DFT results

CaLaScO4 (No. 107) | r2SCAN | E_form: -3.03 eV/atom
CdAl2Te4 (Fd-3m) | PBE | me*: 0.05 m_e
sodium ferrite (No. 92), P41212 starting geometry | HSE06 (remark: not the ground state) | largest atomic spin magnetic moment: 4.170 Bohr magnetons [experiment: NaFeO2 (β, Pna21): ordered moment = 4.2 μB (for Fe, 290 K)]
PdPt (Fd-3m) | LAK | calculated E_gap: 0.00 eV
Hf3Si3P8 (No. 44) | LDA | atomic volume: 19.0 Å³/atom
CoNiF4 (No. 14), uniaxial strain ε = -1.5% along [010] | PBEsol | largest atomic spin magnetic moment: 2.603 Bohr magnetons | strain-induced change in total energy: 0.446 meV per atom | axial stress under uniaxial loading (tensile positive): -0.623 GPa
alpha-tantalum hemicarbide, biaxially strained by +2.4% in the (0001) plane, cell otherwise fixed | PBEsol | frequency of the lowest Γ-point optical mode (negative values denote imaginary frequencies): 119.2 cm-1
ZrTiO4 (P-3m1) | MACE-MPA-0 (machine-learned potential) (remark: doubtful: it includes the strain energy of another functional's geometry) | E_form: -3.08 eV/atom [experiment: ZrTiO4 (orthorhombic alpha-PbO2 type, disordered, Pbcn): formation enthalpy = -2015 kJ/mol (powder, 298 K, oxide-melt solution calorimetry with tabulated oxide enthalpies)]
RuCo2NiSi8 (No. 8) | r2SCAN | minimum distance from Ru to its nearest neighbors: 2.400 Å | longest Ru bond length in the first coordination shell: 2.432 Å
MnFe4Pd5 (No. 10), in the MnFe4Ni5 lattice | PBEsol | calculated E_gap: 0.00 eV
BiMnSe3 (No. 12) | rev-vdW-DF2 | cell parameter a: 6.745 Å | b lattice parameter: 11.55 Å | c lattice constant: 6.697 Å | calculated density: 6.739 g/cm³ | nearest-neighbor distance averaged over all atoms: 2.554 Å | lattice parameter β (conventional cell): 108.9 °
B4P2AsSb (R3m) | PBE+D4 | atomic volume: 13.5 Å³/atom